Ba3CoSb2O9 (P63/mmc): theory against experiment

Lattice constant a
- calculated, PBE+U: 5.915 Å
- expt.: 5.853 Å (diffraction)
- expt.: 5.856 Å (hexagonal, stacked triangular lattice, single crystal, neutron diffraction)
- expt.: 5.841 Å (6-layer polytype, 10 K, powder neutron diffraction)

Volume
- calculated, r²SCAN+U: 14.43 Å³/atom
- calculated, PBE+U: 14.82 Å³/atom
- expt.: 14.29 Å³/atom (diffraction)

Lattice constant c
- calculated, PBE+U: 14.68 Å
- expt.: 14.428 Å (6-layer polytype, 10 K, powder neutron diffraction)

C11
- calculated, r²SCAN+U: 194 GPa
- expt.: 173 GPa (single crystal, 100 K, ultrasonic pulse time of flight)

Net moment
- calculated, r²SCAN+U: 0 μB/atom
- calculated, r2SCAN: 0.2 μB/atom
- calculated, PBE+U: 0.2 μB/atom
- expt.: 0.1293 μB (saturation moment per atom, single crystal, in a saturating field, along c, 1.3 K, pulsed-field magnetization above the 32.8 T saturation field)
- expt.: 0.1287 μB (saturation moment per atom, single crystal, in a saturating field, in the basal plane, 1.3 K, pulsed-field magnetization above the 31.9 T saturation field)